We ran DFT (LDA) on PbCdSn$_2$Te$_4$ [P2/m] (-0.8% [001] uniaxial strain) and found that its V/N is 29.9 Å³ per atom.
When HfNBr (Pmmn) is measured, the volume is 21.12 Å³/atom (diffraction). We ran DFT-PBEsol on HfNBr [P4/nmm] and found that its V/N is 19.4 Å³ per atom.